Computed values

Within GFN1-xTB (tight binding), NbW$_2$MoS$_8$ (P3m1, #156) (-2.4% [1$\bar{1}$00] uniaxial strain) (remark: doubtful: it relaxed to a cell whose proportions differ from the given one's by over 8%) is found to have an average volume per atom of 16.7 Å³/atom. Experimentally, unstrained Ta2O5 (phase not stated) has a band gap of 3.9 eV. Within HSE06@PBE, Ta$_2$O$_5$ (Pbam, #55) (-2% [100] uniaxial strain) is found to have a computed electronic band gap of 4.91 eV. Within r2SCAN, ordered In$_{1.5}$Ga$_{0.5}$Ge$_2$O$_7$ (R$\bar{3}$m, #166) is found to have a CBM effective mass of 0.22 mₑ. Within PBEsol, TaMnC (P$\bar{6}$2m, #189) is found to have an average volume per atom of 10.3 Å³/atom. Within PBEsol, cubic double perovskite Sr$_2$AlNbO$_6$ (+1.5% (001) biaxial strain) is found to have a strain-induced change in total energy of 5.351 meV atom⁻¹ and an average of the two in-plane principal stresses (tension taken as positive) of 4.850 GPa. Within PBEsol, CoSc$_2$O (R$\bar{3}$m, #166) (remark: without LO-TO splitting) is found to have a highest optical phonon frequency at Γ of 398 cm^-1. Within HSE06, NbAu$_5$ (Cmmm, #65) (+1% (001) biaxial strain) is found to have an average volume per atom of 17.7 Å³/atom. BaAl$_4$ (I4/mmm, #139) was studied in PET-OMAD-S (machine-learned potential) (remark: without LO-TO splitting), where its highest optical phonon frequency at Γ equals 324 cm^-1. GaScB2N4 (I-4m2) was studied in LDA (remark: doubtful: it relaxed to a cell whose proportions differ from the given one's by over 8%), where its computed minimum direct band gap equals 0.613 eV. NiN$_4$H$_6$O$_4$ (C2/m, #12) was studied in GAM, where its computed electronic band gap equals 1.76 eV. When MgTiO3 (R-3) is measured, the bulk modulus is 161 GPa (single crystal, high-pressure single-crystal X-ray diffraction). MgTiO3 (Cmcm) (on the lattice of MgSiO3) was studied in PBEsol, where its bulk modulus B equals 352 GPa. TiFe3 (Pm-3m) was studied in PBEsol, where its ΔH$_f$ equals -0.10 eV/atom.